Simulation summary

ZrSSe, sheet
functional: DFT-PBE
computed energy gap: 0.61 eV

WSSe in P3m1, ε_biax = +2.4% in the (0001) plane
functional: GFN1-xTB (tight binding)
computed energy gap: 0.86 eV
expt.: WSSe (P3m1): optical gap 1.89 eV (film, 1 layer, 4 K, reflectance contrast and photoluminescence)

BePd in Pm-3m, at the lattice parameters of BeNi
functional: DFT-PBE
computed energy gap: 0.00 eV

MoReS2Se2 in Cm, ε_biax = +0.8% in the (100) plane
functional: LAK
computed energy gap: 0.00 eV

manganese orthotellurate (Mn3TeO6) in R-3
functional: DFT-PBE
remark: not the ground state
computed energy gap: 0.00 eV
expt.: band gap 2.6 eV (powder, UV-vis diffuse reflectance)

In2GaPSb2 in P3m1
functional: DFT-HSE06
computed energy gap: 0.00 eV

hcp Pd in P63/mmc, +2.25% shear strain between [1-100] and [0001]
functional: rev-vdW-DF2
computed energy gap: 0.00 eV
expt.: unstrained Pd (phase not stated): band gap 0 eV (a metal, no gap)

bixbyite indium(III) oxide in Ia-3
functional: mBJ
computed energy gap: 3.06 eV
expt.: band gap 2.8 eV (cubic, direct)

LaAgSb2 in P4/nmm, +2.4% biaxial strain in the (100) plane
functional: DFT-PBEsol
computed energy gap: 0.00 eV
expt.: unstrained LaAgSb2 (P4/nmm): band gap 0 eV (a metal, no gap)

PbCdSe2 in Pmn21
functional: GLLB-SC
computed energy gap: 0.30 eV

ordered Zr0.25Ti0.75Se2 in P-4m2
functional: GFN1-xTB (tight binding)
remark: doubtful: so small a gap may close between the k-points
computed energy gap: 0.02 eV

alpha-lithium gallium oxide in R-3m, -1.5% uniaxial deformation along [0001], cell otherwise fixed
functional: GW (G₀W₀@PBE)
computed energy gap: 6.19 eV
expt.: unstrained LiGaO2 (Pna21): band gap 5.6 eV (powder, optical band gap)